Computed values

MgAl2O4 [Imma] by HSE06+BSE => index of refraction n at a wavelength of 589 nm accounting for electron-hole attraction 1.754 [lab value: MgAl2O4 (Fd-3m): refractive index 1.718 (powder, at 589 nm, grain immersion)]
ordered Sc0.25In0.25Al0.5N [P2/m], +1% (001) biaxial strain by HSE06+BSE => index of refraction n at a wavelength of 589 nm accounting for electron-hole attraction 2.688
BN [F-43m], -1.5% uniaxial strain along [111] by HSE06+BSE => index of refraction n at a wavelength of 589 nm accounting for electron-hole attraction 2.239 [lab value: unstrained BN (cubic, F-43m): refractive index 2.12]
β-GaS by G0W0+BSE => index of refraction n at a wavelength of 589 nm accounting for electron-hole attraction 2.674 [lab value: refractive index 2.715 (at 633 nm)]
α-CdSO4, 4 GPa by HSE06+BSE => index of refraction n at a wavelength of 589 nm accounting for electron-hole attraction 1.818
SbN9 [R-3], 6 GPa by G0W0+BSE => index of refraction n at a wavelength of 589 nm accounting for electron-hole attraction 2.298
MgCdS2 [R3m], -0.5% uniaxial strain along [0001] by G0W0+BSE => index of refraction n at a wavelength of 589 nm accounting for electron-hole attraction 2.323
Ba2SeH2 [I4/mmm] by HSE06+BSE => index of refraction n at a wavelength of 589 nm accounting for electron-hole attraction 2.492
Ba2BiTaO6 [C2/m] by HSE06+BSE => index of refraction n at a wavelength of 589 nm accounting for electron-hole attraction 2.455
ordered Ba0.5Sr0.5Al2O4 [P-31m] by HSE06+BSE => index of refraction n at a wavelength of 589 nm accounting for electron-hole attraction 1.808
InGa2AlO6 [R-3] by HSE06+BSE => index of refraction n at a wavelength of 589 nm accounting for electron-hole attraction 1.985
GaAl3N4 [C2/m] by HSE06+BSE => index of refraction n at a wavelength of 589 nm accounting for electron-hole attraction 2.404
CdAs2O6 [P-31m] by G0W0+BSE => index of refraction n at a wavelength of 589 nm accounting for electron-hole attraction 1.943
zinc blende AlAs [F-43m], -2% (111) biaxial strain by HSE06+BSE => index of refraction n at a wavelength of 589 nm accounting for electron-hole attraction 3.308 [lab value: unstrained AlAs (F-43m): refractive index 2.97 (300 K)]
MgB2GeN4 [I-42m], 16 GPa by HSE06+BSE => index of refraction n at a wavelength of 589 nm accounting for electron-hole attraction 2.287
Sc2InN3 [P-3m1], 2 GPa by G0W0+BSE => index of refraction n at a wavelength of 589 nm accounting for electron-hole attraction 3.121
rock salt SrSe [Fm-3m], -3.6% biaxial strain in (001), no Poisson relaxation by HSE06+BSE => index of refraction n at a wavelength of 589 nm accounting for electron-hole attraction 2.532 [lab value: unstrained SrSe (Fm-3m): refractive index 2.22 (at 589 nm)]
Ba3SSe2 [P-3m1] by G0W0+BSE => index of refraction n at a wavelength of 589 nm accounting for electron-hole attraction 2.294
Sr2GeO4 [I4/mmm], +1% (001) biaxial strain by HSE06+BSE => index of refraction n at a wavelength of 589 nm accounting for electron-hole attraction 2.049
spinel GeSi2N4, 2.5 GPa by HSE06+BSE => index of refraction n at a wavelength of 589 nm accounting for electron-hole attraction 2.325
Cs3Br2I [P-3m1] by HSE06+BSE => index of refraction n at a wavelength of 589 nm accounting for electron-hole attraction 1.834
Sr2CdB2O6 [C2/m] by G0W0+BSE => index of refraction n at a wavelength of 589 nm accounting for electron-hole attraction 1.829
MgZnO2 [Cmmm] by HSE06+BSE => index of refraction n at a wavelength of 589 nm accounting for electron-hole attraction 1.915
SrSiO3 [Pm-3m] by HSE06+BSE => index of refraction n at a wavelength of 589 nm accounting for electron-hole attraction 1.992 [lab value: SrSiO3 (monoclinic): refractive index 1.637 (at 589 nm, larger of two listed indices)]